First-principles data

## NaMn3O6 (space group Cm)
PBE results
formation energy per atom: -1.7 eV per atom

## AcSbTe (space group Pnma), pair: Sb Te
PET-MAD, in a cluster expansion on structures that the potential relaxed and DFT didn't results
order–disorder T_c (MLIP cluster expansion): 3299 K
cluster-expansion antisite content at 1000 K based on a machine-learning force field: 0.6 %
chemical ordering energy from a cluster expansion fitted to a machine-learning potential: 133 meV per atom

## Ta3Si2B4 (space group Immm), nonmagnetic calculation
PBE results
crystal density: 10.86 g/cm3
E_coh per atom: 7.08 eV per atom
DOS at the Fermi level: 0.24 per eV per atom

## TiTaN3 (space group Pnma)
r2SCAN results
formation energy per atom: -1.3 eV per atom

## SbB3O6 (space group C2)
HSE06 results
calculated min. direct gap: 5.85 eV

## CaEr6Rh2Po2 (space group Imm2)
r2SCAN results
remark: 4f moments left out
maximum atomic magnetic moment μ_max: 0.13 μB
saturation magnetization: 0.05 T
magnitude of the spin polarization at the Fermi level: 5 %

## strontium tetraborate (SrB4O7) (space group C2)
r2SCAN results
calculated bandgap energy: 8.0 eV
experiment: SrB4O7 (orthorhombic Pmn21): optical gap = 10.33 eV (optical absorption edge)

## MnIrAs (space group P-62m)
r2SCAN+rVV10 results
cell volume per atom: 15 Å^3/atom

## Nb2AlC (space group R-3m)
r2SCAN+rVV10 results
cell volume per atom: 15 Å^3/atom

## Cs2AgScI6 (space group Fm-3m)
r2SCAN results
formation energy per atom: -1.4 eV per atom

## orthorhombic sodium perchlorate
r2SCAN0 results
calculated min. direct gap: 9.74 eV
crystal density: 2.61 g/cm3
ΔE vs. competing phases: 100 meV per atom
experiment: density = 2530 kg/m³

## MnCrGeO6 (space group Pmn21)
r2SCAN+U results
formation energy per atom: -1.9 eV per atom